Simulation summary

trigonal Ga2NP (P3m1)
functional: vdW-DF
average DOS within approximately ±0.2 eV of the Fermi level: 0.085 states/eV per atom

tetragonal AlTiBi2O6 (I4/m), at 12 GPa
functional: LDA
average DOS within approximately ±0.2 eV of the Fermi level: 0.322 states/eV per atom

cubic Si4Ge3C (P-43m)
functional: LDA
remark: doubtful
average DOS within approximately ±0.2 eV of the Fermi level: 0.055 states/eV per atom

B1 SiC
functional: PBE+D3(BJ)
average DOS within approximately ±0.2 eV of the Fermi level: 0.132 states/eV per atom

rutile WO2
functional: r²SCAN
average DOS within approximately ±0.2 eV of the Fermi level: 0.239 states/eV per atom
Voigt–Reuss–Hill shear modulus: 164.2 GPa
E_VRH: 420.3 GPa
c11: 469.5 GPa
c12: 350.2 GPa
c13: 168.3 GPa

2H-BaCoO3 (P63/mmc)
functional: GGA-PBEsol
average DOS within approximately ±0.2 eV of the Fermi level: 0.468 states/eV per atom
spin polarization P close to the Fermi level: -93.17 %
maximum spin magnetic moment on a single atom: 0.776 Bohr magnetons
observed: ordered moment = 0.53 μB (hexagonal, chains of face-sharing CoO6 octahedra, for Co, neutron powder diffraction)

hexagonal FeMnAs (P-62m)
functional: GGA-PBEsol
average DOS within approximately ±0.2 eV of the Fermi level: 0.569 states/eV per atom
spin polarization P close to the Fermi level: -64.75 %
maximum spin magnetic moment on a single atom: 2.951 Bohr magnetons
observed: FeMnAs (tetragonal, P4/nmm): ordered moment = 3.6 μB (for Mn, 290 K)

monoclinic MoNbAs4 (Cm), +2.4% uniaxial strain along [010]
functional: RPBE+SOC
average DOS within approximately ±0.2 eV of the Fermi level: 0.492 states/eV per atom

1T-PdTe2, on the lattice of NiTe2
functional: rev-vdW-DF2
average DOS within approximately ±0.2 eV of the Fermi level: 0.485 states/eV per atom

orthorhombic Au2Ag3Zr3 (Pmm2)
functional: LDA
average DOS within approximately ±0.2 eV of the Fermi level: 0.592 states/eV per atom

AuCoAs (P-62m), at 2.5 GPa
functional: GGA-PBEsol
average DOS within approximately ±0.2 eV of the Fermi level: 0.964 states/eV per atom
spin polarization P close to the Fermi level: -56.80 %
maximum spin magnetic moment on a single atom: 0.856 Bohr magnetons

monoclinic NiCoPd2O4 (P2/m)
functional: GGA-PBEsol
average DOS within approximately ±0.2 eV of the Fermi level: 0.532 states/eV per atom
spin polarization P close to the Fermi level: 47.70 %
maximum spin magnetic moment on a single atom: 0.586 Bohr magnetons

tetragonal FeMnLaGe2 (I-4m2)
functional: GGA-PBE
remark: doubtful
average DOS within approximately ±0.2 eV of the Fermi level: 0.543 states/eV per atom
spin polarization P close to the Fermi level: 26.88 %
maximum spin magnetic moment on a single atom: 2.824 Bohr magnetons

rhombohedral MoTa (R-3m)
functional: LAK
average DOS within approximately ±0.2 eV of the Fermi level: 0.795 states/eV per atom

tetragonal CuAgSe (P4/nmm), +0.5% uniaxial strain along [110]
functional: GGA-PBEsol
remark: doubtful
average DOS within approximately ±0.2 eV of the Fermi level: 0.099 states/eV per atom

tetragonal VTaS5 (I4mm)
functional: GGA-PBEsol
average DOS within approximately ±0.2 eV of the Fermi level: 0.599 states/eV per atom

R8 Ge
functional: GGA-PBE
average DOS within approximately ±0.2 eV of the Fermi level: 0.120 states/eV per atom

tetragonal Zr2Hf3N5 (I4/mmm), +4.5% shear strain between [100] and [001]
functional: r²SCAN
average DOS within approximately ±0.2 eV of the Fermi level: 0.292 states/eV per atom

orthorhombic Ni2Pt3CoFe2 (Cmmm)
functional: GGA-PBEsol
average DOS within approximately ±0.2 eV of the Fermi level: 0.696 states/eV per atom
spin polarization P close to the Fermi level: -40.47 %
maximum spin magnetic moment on a single atom: 2.978 Bohr magnetons

cubic BiPbAu4 (F-43m), -1.6% biaxial strain in the (001) plane
functional: GGA-PBEsol
average DOS within approximately ±0.2 eV of the Fermi level: 0.355 states/eV per atom

TiMoN (I-4m2), on the lattice of WMoN
functional: r²SCAN
average DOS within approximately ±0.2 eV of the Fermi level: 0.494 states/eV per atom

orthorhombic Fe2Sr3O5 (Immm), +1% biaxial strain in the (001) plane
functional: GGA-PBEsol
average DOS within approximately ±0.2 eV of the Fermi level: 0.510 states/eV per atom
spin polarization P close to the Fermi level: -71.67 %
maximum spin magnetic moment on a single atom: 2.133 Bohr magnetons
mean in-plane stress (negative in compression): 2.216 GPa
observed: Fe2Sr3O5 (Immm): ordered moment = 2.76 μB (for Fe, at 1.4 K, by neutron diffraction, on a powder)

rhombohedral PdCo3Si4 (R3)
functional: GGA-PBEsol
average DOS within approximately ±0.2 eV of the Fermi level: 0.434 states/eV per atom

Al
functional: LDA
average DOS within approximately ±0.2 eV of the Fermi level: 0.399 states/eV per atom
Fermi-surface average of v_F: 14.20 10⁵ m/s
Voigt–Reuss–Hill shear modulus: 30.63 GPa
E_VRH: 81.97 GPa
Voigt-Reuss-Hill Poisson ratio ν_VRH: 0.338
longitudinal wave speed c_L in a polycrystal: 6.663 km s⁻¹
observed: shear modulus = 26 GPa (bulk), Young's modulus = 70 GPa (bulk), Poisson's ratio = 0.33 (>99.5% pure), longitudinal speed of sound = 6.32 km/s (at 5 MHz)